| formula | symmetry | system | lab value | method | remark | result |
|---|---|---|---|---|---|---|
| hcp platinum | - | - | Pt (native platinum, Fm-3m): density 21.45 g/cm³ | r2SCAN meta-GGA | - | density ρ 20.96 g cm⁻³; average nearest-neighbor distance 2.738 angstrom; length of lattice vector a 2.738 angstrom; unit-cell edge length c 4.761 angstrom; average Pt-site bond length (12 nearest neighbors) 2.798 angstrom |
| Br3 Ca2 Cl4 Cs4 I1 | Amm2, no. 38 | uniaxial [010] strain of +0.5% | - | HSE06 hybrid DFT | - | calculated E_gap 5.45 eV |
| Mg1 Mn7 S4 Se4 | P3m1, no. 156 | - | - | DFT (PBEsol) | not the ground state | DOS within ~0.4 eV of EF 0.442 states/eV per atom; spin polarization near the Fermi level -66.17 %; maximum local spin moment 4.148 μ_B |
| TiPd2Al | P63/mmc | - | - | HSE06 hybrid DFT | - | calculated E_gap 0.00 eV |
| Zr3TiO8 | Cmmm | - | - | DFT (PBEsol) | - | volume per atom 12.1 Å^3/atom |
| MgYPd | P63/mmc | - | - | SCAN | - | calculated E_gap 0.00 eV |
| Co5Ni4 | I4/mmm | +2.25% shear strain between [001] and [110] | - | BEEF-vdW | - | net magnetization 1.17 μB/atom |
| C3H12AlN | R3m, no. 160 | pressure: 3 GPa | - | GW (G0W0@PBEsol) | - | calculated E_gap 8.06 eV |
| Ag4 In1 Sb1 Sn2 | Pmm2, no. 25 | - | - | PET-OMat-S (machine-learned potential) | doubtful: it relaxed to a cell whose proportions differ from the given one's by over 8% | G_Hill 12.52 GPa; VRH Young's modulus 35.07 GPa; Poisson's ratio νH in the Hill approximation 0.400; longitudinal sound velocity vl (polycrystalline) 3.007 km s⁻¹; isotropic aggregate VS 1.226 km s⁻¹; elastic Debye temperature θD 146.3 K |
| Au4B | R-3m | - | - | DFT (PBEsol) | - | volume per atom 16.0 Å^3/atom |
| Pt3 W2 | I4/mmm, no. 139 | - | - | PBEsol+SOC | - | DOS within ~0.2 eV of EF 0.758 states/eV per atom |
| B3 Cr5 | I4/mcm, no. 140 | pressure: 12 GPa | B3 Cr5 (I4/mcm) at ambient pressure: volume 9.91 Å³/atom (diffraction) | r2SCAN-L | - | volume per atom 8.7 Å^3/atom |
| C5H8N4O4 | Cc | at 6 GPa | - | HSE06+D3(BJ) | - | calculated E_gap 4.57 eV |
| Mg2 N3 Nb1 | C2/c, no. 15 | cell parameters taken from Mg2SbN3 | - | r2SCAN meta-GGA | - | elastic Debye temperature θD 603.0 K |
| LiCrS2 | C2/m | - | LiCrS2 (ordered NiAs type, P-3m1): density 3.26 g/cm³ (X-ray density, X-ray diffraction) | DFT (PBEsol) | - | density ρ 3.424 g cm⁻³; average nearest-neighbor distance 2.418 angstrom; length of lattice vector a 5.818 angstrom; unit-cell edge length b 3.442 angstrom; unit-cell edge length c 5.960 angstrom; angle between the a and c axes of the conventional cell 90.50 degrees |
| Fe7Si2O12 | C2/c | - | - | r2SCAN meta-GGA | - | net magnetization 1.43 μB/atom |